1. C8H10N8O2 (P21/c): r²SCAN+rVV10 volume 9 Å³/atom; vs experiment: volume 9.57 Å³/atom (173 K, diffraction)
2. TiIrZn (Cmcm): r²SCAN volume 15 Å³/atom
3. Ag₂Cd₃Cl₈ (C2/m): r²SCAN+rVV10 volume 24 Å³/atom
4. LiAgTeCl₆ (P3̄1c): r²SCAN+rVV10 volume 24 Å³/atom
5. KNa₃(SeO₃)₂ (P3̄): r²SCAN volume 16 Å³/atom
6. LaCuP₂ (P4/nmm): r²SCAN volume 19 Å³/atom
7. LaIrCuAl₅ (Imm2): r²SCAN volume 18 Å³/atom
8. Cr2C (Pnma): r²SCAN volume 10 Å³/atom
9. Ag₅SbSe₄ (Cmc2₁): r²SCAN volume 24 Å³/atom
10. ScHf₄Zr₃N₈ (R3̄m): r²SCAN volume 12 Å³/atom
11. Pd₃AuSb₈ (R3̄): r²SCAN volume 24 Å³/atom
12. Rb2EuNb2O7 (I4/mmm): r²SCAN volume 15 Å³/atom
13. Na₄PaNp₃Se₈ (R3̄m): r²SCAN+rVV10 volume 26 Å³/atom
14. Co₂RhIr₃ (R3̄m): r²SCAN volume 13 Å³/atom
15. FrZn₂F₆ (P3̄1m): r²SCAN volume 18 Å³/atom
16. Ac₃NpP₂N₈ (P3̄m1): r²SCAN volume 15 Å³/atom
17. CaLa₄Y₃S₈ (R3̄m): r²SCAN volume 23 Å³/atom
18. CeSnCl₆ (P3̄1c): r²SCAN+rVV10 volume 29 Å³/atom
19. RbLaSe2 (P63/mmc): r²SCAN+rVV10 volume 34 Å³/atom; vs experiment: RbLaSe2 (R-3m): volume 33.60 Å³/atom (153 K, diffraction)
20. SrNi₄GeP₂ (P4/mmm): r²SCAN volume 16 Å³/atom
21. Cs₃Fe₂S₄ (Pnma): r²SCAN+rVV10 volume 30 Å³/atom
22. TaCo₄Ir (F4̄3m): r²SCAN volume 12 Å³/atom
23. In₂GaTiBr₆ (P1̄): r²SCAN+U+rVV10 volume 31 Å³/atom
24. MnTiTe4 (C2/m): r²SCAN+rVV10 volume 27 Å³/atom
25. C5H13N3O3 (P-1): r²SCAN+rVV10 volume 9 Å³/atom; vs experiment: volume 9.02 Å³/atom (120 K, diffraction)
26. PdPt₂Zn (P4/mmm): r²SCAN volume 15 Å³/atom
27. RbGa3I4 (Cmmm): r²SCAN+rVV10 volume 38 Å³/atom
28. YAgPo2 (P-421m): r²SCAN+rVV10 volume 31 Å³/atom
29. NaLi₂AcBi₂ (P3̄m1): r²SCAN+rVV10 volume 27 Å³/atom
30. K₃ScCl₆ (P2₁/c): r²SCAN+rVV10 volume 27 Å³/atom
31. Cs₂RbGe₂Br₇ (C2/m): r²SCAN+rVV10 volume 36 Å³/atom
32. AuPF₆ (Fm3̄m): r²SCAN volume 18 Å³/atom